Computed values

Q: What does HSE06 hybrid DFT give for Ti3Fe2Zn [P4/mmm] (at 2.5 GPa)?
A: The N(E) within ~0.2 eV of EF is 0.167 states/eV per atom.

Task: estimate the GGA-PBEsol result for WC-type niobium mononitride.
Answer: N(E) within ~0.2 eV of EF 0.124 states/eV per atom, ħω_p (directional average) 1.685 eV, unscreened plasma energy in the basal plane 1.783 eV, orientation-averaged ρλ product 56.58 10⁻¹⁶ Ω m², (ρλ)_ab 50.81 10⁻¹⁶ Ω m² and c-axis resistivity–mean free path product 73.22 10⁻¹⁶ Ω m²
When NbN (Fm-3m) is measured, the plasma energy is 10.6 eV (film, ellipsometry) and the plasma energy is 9.15 eV (film, Drude-Lorentz fit to a published dielectric function).

Task: estimate the r²SCAN+SOC result for C2HfNbTa [Imm2] ((001) in-plane biaxial strain of +1%).
Answer: N(E) within ~0.2 eV of EF 0.296 states/eV per atom

Task: estimate the HSE06 hybrid DFT result for Pt3Ti [I4/mmm] (in the unit cell of TiAl3).
Answer: N(E) within ~0.2 eV of EF 0.383 states/eV per atom and average electron speed at the Fermi level 5.600 10⁵ m/s